Simulation summary

When CdPb3Zn4Se8 [P3m1] is calculated with DFT (PBEsol), the atomic volume is 27.8 Å³/atom. We ran r2SCAN-L on ZrMo7 [P4/mmm] and found that its density of states within about 0.2 eV of the Fermi energy is 0.535 states/eV per atom. When InGa3P2Sb2 [Cmm2] is calculated with MACE-MPA-0 (machine-learned potential), the bulk modulus K is 57 GPa. We ran DFT (PBEsol) on VRhCoPt [Pmmm] and found that its atomic volume is 12.8 Å³/atom. When C12H12Cl4AuN2 [P-1] is calculated with r2SCAN meta-GGA (remark: doubtful: a missing or small moment may come from starting with too little spin, or none), the calculated energy gap is 0.00 eV. When ZnCoS2 [P-4m2] is calculated with HSE12s, the largest local magnetic moment (spin contribution) is 2.636 μ_B. When C18H4Cl4As4S4 [P-1] (uniaxially strained by +1.5% along [001]) is calculated with PET-OMat-S+D3(BJ) (machine-learned potential), the atomic volume is 15.6 Å³/atom. When PtPd6Cd [P4/mmm] is calculated with PET-OMat-S (machine-learned potential), the stiffness matrix element C44 is 62.13 GPa, the ν_H is 0.375, the longitudinal wave speed c_L in a polycrystal is 4.140 km s⁻¹, the aggregate shear-wave velocity V_S is 1.850 km s⁻¹ and the Debye characteristic temperature from elastic data is 247.4 K. We ran DFT (PBEsol) on Ni2CuSn [Amm2] (cell parameters taken from Ni2AgSn) and found that its density of states within about 0.2 eV of the Fermi energy is 0.711 states/eV per atom. We ran DFT (PBEsol) on SrCa2Cr3Ni3P6 [F222] (at 3 GPa) and found that its atomic volume is 14.9 Å³/atom. When Fe7Ni2 [P-3m1] (+2.4% biaxial strain in the (0001) plane) is calculated with MEAM (force field), the atomic volume is 12.1 Å³/atom. We ran r2SCAN meta-GGA on Pt4GeTe5 [R-3m] (-1.2% isotropic strain within the (11-20) plane) and found that its density of states within about 0.2 eV of the Fermi energy is 0.456 states/eV per atom, its E_strain is 3.395 meV atom⁻¹ and its average in-plane stress (σ_xx + σ_yy)/2 (tensile > 0) is -2.073 GPa. We ran r2SCAN meta-GGA on ordered Zn0.375Cd0.625Se0.5Te0.5 [Cm] and found that its ΔE_f is -0.63 eV atom⁻¹. We ran PET-OMAD-S (machine-learned potential) on vacancy-ordered double perovskite Cs2TeCl6 [Fm-3m] and found that its atomic volume is 31.6 Å³/atom. When Cs2TeCl6 (Fm-3m) is measured, the volume is 31.69 Å³/atom (diffraction). We ran MACE-MPA-0 (machine-learned potential) on LiLa2RuO6 [P21/c] and found that its atomic volume is 12.6 Å³/atom. Experiment gives it a volume of 12.20 Å³/atom (diffraction). When Pt5Ni7 [P2] is calculated with MACE-MPA-0 (machine-learned potential), the G_H is 80.55 GPa, the Young's modulus E in the Hill approximation is 215.4 GPa, the ν_H is 0.337, the longitudinal wave speed c_L in a polycrystal is 4.740 km s⁻¹, the aggregate shear-wave velocity V_S is 2.349 km s⁻¹ and the Debye characteristic temperature from elastic data is 332.6 K.